Calculated properties

PbCP₂H₅I₃ in Amm2; HSE06@PBE; calculated minimum direct band gap: 1.913 eV
In₂PI in P-6m2; GGA-PBEsol (remark: doubtful); average electron effective mass: 1.59 m0
W₅Mo₃ in P2; r²SCAN; cell parameter a: 2.739 Å; lattice parameter b: 8.967 Å; lattice constant c: 5.249 Å; density ρ: 15.78 g/cc; mean nearest-neighbor separation: 2.739 Å; angle between the a and c axes of the conventional cell: 99.94 °
Mo₃ZrNb₂N₆ in P3m1; GGA-PBE; calculated Eg: 0.00 eV
HfNb₄C₅ in R-3m, +2.4% biaxial strain in the (0001) plane; PW91 (remark: doubtful); average DOS within approximately ±0.2 eV of the Fermi level: 0.244 states/eV per atom
Pb₂ZrGeO₆ in Amm2, -3.6% biaxial strain in the (100) plane; GGA-PBE; calculated Eg: 2.09 eV
MoAg in Cmmm, -2.4% biaxial strain in the (100) plane; GGA-PBEsol; atomic volume: 15.7 Å³/atom
BaPbHf₂O₆ in P4/mmm; GGA-PBEsol (remark: doubtful); average electron effective mass: 0.84 m0
kesterite CZTSe in I-4, -1.5% uniaxial strain along [001]; PET-OMAD-S (machine-learned potential); energy difference ΔE with respect to the unstrained lattice: 0.589 meV per atom; uniaxial normal stress (compression negative): -0.548 GPa
Al3As2Sb in I-4m2, on the lattice of Ga3As2Sb; PET-MAD-S 1.6 (machine-learned potential); Voigt–Reuss–Hill shear modulus: 35.26 GPa; Hill-averaged Young's modulus: 89.28 GPa; c11: 116.0 GPa; c12: 26.63 GPa; c13: 48.23 GPa; c33: 94.62 GPa
Sn₂GeSiO₈ in Pmmm; MACE-MPA-0 (machine-learned potential); lowest q = 0 optical phonon frequency ν_opt (minus sign if imaginary): 30.22 cm-1
PtCuAlAs in Pmn2₁; GGA-PBE; heat of formation: -0.33 eV/atom
FeNiB in Ima2, +3.6% biaxial strain in the (001) plane; GGA-PBE; total magnetic moment per atom: 0.84 μB/atom
GeSSe, atomically thin sheet; GGA-PBE (remark: doubtful); ionisation energy: 6.01 eV
CoNiB in Ima2; GGA-PBE; atomic volume: 8.7 Å³/atom
rhombohedral BTO in R3m, -1.2% biaxial strain in the (0001) plane; GGA-PBE; cell parameter a: 5.657 Å; lattice constant c: 7.088 Å; density ρ: 5.914 g/cc; mean nearest-neighbor separation: 2.060 Å; min. Ba–1NN distance: 2.785 Å; distance from Ba to its farthest first-shell neighbor: 2.962 Å [expt.: unstrained BaTiO3 (P4mm): density 6.01 g/cm³ (ceramic, sintered, made by direct writing, near full density); unstrained BaTiO3 (R3m): a = 5.654, c = 6.954 Å (diffraction)]